Calculated properties

At the DFT-r2SCAN level, AlEuGaS4 (space group Ama2) shows an enthalpy of formation of -1.5 eV per atom. At the DFT-r2SCAN level, NH4Cu2F5 (space group Cc) shows a largest altermagnetic band splitting of 0.18 eV, a mean altermagnetic spin-splitting energy ⟨ΔE⟩ of 0.049 eV and an altermagnetic (AM) stabilisation energy ΔE = min(E_non-AM) − min(EAM) of 6.2 meV per magnetic atom. According to DFT-r2SCAN, YCo3C (space group Pm-3m) has an enthalpy of formation of 0.0 eV per atom. At the DFT-r2SCAN level, HfAuAl (space group P-6m2) (no spin) shows a ρ of 12.22 g cm⁻³, an energy of cohesion of 5.05 eV per atom and a total DOS at the Fermi energy of 0.24 per eV per atom. According to DFT-HSE06, LiLuO2 (space group P3m1) has a theoretical direct band gap of 5.88 eV. At the rev-vdW-DF2 level, O2SbTl (space group P4mm) shows an enthalpy of formation of -1.1 eV per atom. According to r2SCAN+rVV10, TiOBr (titanium(III) oxybromide) (space group Pmmn) has an energy difference ΔE = E(AFM) − E(FM) with both states in the same structure of -24.5 meV per magnetic atom, a change in the magnetic energy difference (antiparallel minus parallel) per 1% volume increase of 1.04 meV per magnetic atom, a relative volume excess of the ferromagnetic state over the antiparallel spin state of 0.95 %, a ratio of local moment magnitudes in the ferromagnetic state to those in the antiferromagnetic state of 1.05, an absolute change in the FM–AFM energy difference for a 1% volume increase of 1.04 meV per magnetic atom and an absolute volumetric strain at which the two magnetic states would have equal energy of 13.1 %. At the DFT-HSE06 level, Hg3K2Te4 (space group Ibam) shows a theoretical direct band gap of 1.91 eV. Experimentally, AlBO3 (R-3c) has a bulk modulus of 207.2 GPa (synchrotron powder XRD in a diamond anvil cell at room temperature). At the PET-OMAD, Reuss's bound at 300 K (on a structure that the potential relaxed and DFT didn't) level, calcite-type aluminium orthoborate shows a KR (300 K, MLIP) of 201 GPa. At the DFT-HSE06 level, Rb2MnGeCl6 (space group Fm-3m) shows a HSE06 band gap reduction on ferromagnetic spin alignment of 0.63 eV and a HSE06 band gap in the ferromagnetic state of 2.84 eV. At the DFT-r2SCAN level, LaAgOSe (space group P4/nmm) shows a high-frequency dielectric constant ε∞ (r2SCAN) of 6.73. At the DFT-r2SCAN level, GaLuN2 (space group P3m1) shows an enthalpy of formation of -1.1 eV per atom. According to r2SCAN+U, CoF4Fe2O2 (space group P21) has a largest local moment of 3.86 μ_B, a saturation magnetization of 0.00 T and an energy gain of the FM state over the most stable alternative spin configuration of -155 meV per magnetic atom. At the DFT-PBE level, Hf5TaTe2S (space group Amm2) shows a ρ of 12.41 g cm⁻³, a decomposition energy ΔEd (compound minus competing phases) of 224 meV atom⁻¹, an energy of cohesion of 5.79 eV per atom and a total DOS at the Fermi energy of 0.70 per eV per atom. According to DFT-r2SCAN, PdSrTl2 (space group Cmcm) has a ρ of 9.69 g cm⁻³, a decomposition energy ΔEd (compound minus competing phases) of -32 meV atom⁻¹, an energy of cohesion of 3.01 eV per atom and a total DOS at the Fermi energy of 0.52 per eV per atom. According to DFT-r2SCAN, ordered CaTe0.5Se0.5 (space group P63/mmc) has an enthalpy of formation of -2.1 eV per atom. In the lab, HfO2 (phase not stated) shows a band gap of 5.9 eV. At the DFT-HSE06 level, rutile hafnium(IV) oxide shows a theoretical bandgap energy of 5.7 eV. According to DFT-HSE06, Li2MnCrO4 (space group C2/c) has a theoretical direct band gap of 3.36 eV and a ρ of 4.32 g cm⁻³. According to DFT-r2SCAN, AlPdSn (space group F-43m) has a theoretical bandgap energy of 0.0 eV. According to DFT-PBE, BSTi2 (space group P-3m1) has an enthalpy of formation of -0.9 eV per atom. At the DFT-r2SCAN level, NaSrFeF6 (space group P212121) (remark: the magnetic order is undecided) shows a net spin moment of 0.6 μB/atom. According to optB86b-vdW, SbI (space group C2/m) has a ρ of 5.44 g cm⁻³ and a decomposition energy ΔEd (compound minus competing phases) of 32 meV atom⁻¹. At the r2SCAN+rVV10 level, NbO3Sn (space group P-1) shows a mean atomic volume of 16 Å3/atom. At the DFT-r2SCAN level, CuMn5Na4O10 (space group C2/m) shows a mean atomic volume of 11 Å3/atom. Experiment gives LiCrO2 (R-3m) a volume of 8.76 Å³/atom (diffraction). According to r2SCAN+U, LiCrO2 (space group P3m1) has a mean atomic volume of 9 Å3/atom. According to r2SCAN+rVV10, Br2CdSeSn (space group Pnma) has a mean atomic volume of 29 Å3/atom. When PbSe (rocksalt, Fm-3m) is measured, the smallest direct gap is 0.29 eV (300 K, direct). According to DFT-PBE, PbSe (lead monoselenide) (space group I4/m) has a theoretical direct band gap of 0.58 eV. At the r2SCAN+U level, F6FeTl (space group R-3) shows a largest local moment of 4.09 μ_B, a saturation magnetization of 0.00 T and an energy gain of the FM state over the most stable alternative spin configuration of -8 meV per magnetic atom. At the r2SCAN linear response, mean field level, KFeS2 (potassium iron disulfide) (space group C2/c) (transition: Néel) shows a mean-field T_N from linear-response exchange constants of 2049 K. According to r2SCAN+rVV10, Sb3AsS6 (space group P-1) has a mean atomic volume of 26 Å3/atom. According to r2SCAN+rVV10, Cl4Cu (space group P21/c) has a decomposition energy ΔEd (compound minus competing phases) of 44 meV atom⁻¹. According to DFT-r2SCAN, Cd3CsS5Y (space group R3m) has a ρ of 4.44 g cm⁻³, a decomposition energy ΔEd (compound minus competing phases) of 12 meV atom⁻¹ and an energy of cohesion of 3.60 eV per atom.